Computed values

With PBE, we obtain for GdPd3 in Pm-3m (+1.6% biaxial strain in the (110) plane) (remark: doubtful) an electronic DOS in a window of about ±0.2 eV centered on the Fermi energy of 0.409 states/eV per atom and a spin polarization near the Fermi level of -0.27 %.
With PBEsol, we obtain for TiCr3N4 in Pm-3m (remark: not the ground state) a largest on-site spin moment of 2.318 μ_B, a transverse sound velocity vt of the polycrystalline aggregate of 5.065 km s⁻¹ and a θD from the mean sound velocity of 813.1 K.
With PBEsol+D3, we obtain for GaInTe2 in P-3m1, trigonal an E_f of -0.28 eV atom⁻¹.
With EAM (force field), we obtain for Co6MoW in P-6m2, hexagonal (-1% uniaxial strain along [0001]) a strain energy per atom of 1.060 meV/atom and a uniaxial tensile stress (negative in compression) of -2.802 GPa.
Calculations on HgZnSeTe in Pmm2, orthorhombic with PBE yield an atomic volume of 30.0 Å3/atom.
Calculations on chromium vanadate in Cmmm, orthorhombic (-1% uniaxial strain along [001]) with PBE yield a d_max from O to its first coordination shell of 1.950 Å and a ⟨ε⊥⟩ of 0.306 %.
With SevenNet-0 (machine-learned potential), we obtain for silver bifluoride in R-3m, rhombohedral a modulus of rigidity (Hill average) of 3.50 GPa, an E_Hill of 10.18 GPa, an elastic stiffness constant C11 of 36.76 GPa, an elastic stiffness constant C12 of 31.81 GPa, an elastic stiffness constant C13 of 36.28 GPa and an elastic stiffness constant C33 of 59.91 GPa.
With PBE, we obtain for Al2PAs in P-4m2 a modulus of rigidity (Hill average) of 43.36 GPa, an E_Hill of 109.0 GPa, an elastic stiffness constant C11 of 141.4 GPa, an elastic stiffness constant C12 of 28.90 GPa and an elastic stiffness constant C13 of 54.93 GPa.
Calculations on CuCsO2 in Cmcm, orthorhombic with HSE03 yield a calculated bandgap of 2.65 eV.
With PBEsol, we obtain for copper(I) fluoride in P63/mmc, hexagonal an average Fermi velocity of 1.526 10⁵ m/s.
With HSE06@PBE, we obtain for wurtzite gallium phosphide in P63mc, hexagonal (+1% biaxial strain in the (10-10) plane) a calculated lowest direct band-gap energy E_dir of 2.134 eV. In experiments on GaP (P63mc), the band gap is 2.19 eV (nanostructure, film, 10 K, photoluminescence excitation).
With GW (G₀W₀@PBE), we obtain for SnZrBa2O6 in Fm-3m, cubic a calculated bandgap of 5.38 eV. Experimentally, BaZr0.5Sn0.5O3 (alloy, Pm-3m) has a band gap of 4.2 eV (UV-vis diffuse reflectance at room temperature).
Calculations on ZnCdSe2 in P3m1, trigonal (-1% uniaxial strain along [1-100]) with PBEsol yield a strain energy per atom of 0.481 meV/atom and a uniaxial tensile stress (negative in compression) of -0.532 GPa.
With BLYP, we obtain for ZrO2 in P42/nmc (remark: doubtful) a directionally averaged hole effective mass (harmonic mean) of 1.565 m_e.
With PBE, we obtain for InAl3N4 in P-6m2 a CBM effective mass of 0.23 m_e.
With optB88-vdW, we obtain for CuPtV2Sc2 in P4/mmm, tetragonal a calculated bandgap of 0.00 eV.
With LDA, we obtain for Zr3HfC2N2 in Cm, monoclinic (-4.5% biaxial strain in the (001) plane) a strain energy per atom of 100.9 meV/atom and a mean in-plane normal stress in the tension-positive convention of -31.81 GPa.
With PBE, we obtain for Ba4MgCdSn2 in R-3m an E_f of -0.48 eV atom⁻¹.
Calculations on CsCl-type nickel monoaluminide (at 1.5 GPa) with r2SCAN yield an electronic DOS in a window of about ±0.2 eV centered on the Fermi energy of 0.403 states/eV per atom and an average Fermi velocity of 7.132 10⁵ m/s.
With PBE, we obtain for SrTaTe3 in P63/mmc an atomic volume of 32.1 Å3/atom.
With PBE, we obtain for NbTaAl2O8 in Cm, monoclinic an atomic volume of 12.1 Å3/atom.
Calculations on Cu3Co in P63/mmc, hexagonal with PET-OMat-S (machine-learned potential) yield an E_f of 0.18 eV atom⁻¹.
With PBE, we obtain for B2 NiSi in Pm-3m an atomic volume of 11.4 Å3/atom. Experimentally, NiSi (Pnma) has a volume of 12.10 Å³/atom (diffraction).
Calculations on V2LaLiO7 in I-4m2, tetragonal (+3% uniaxial strain along [110]) with PBEsol yield an atomic volume of 11.7 Å3/atom.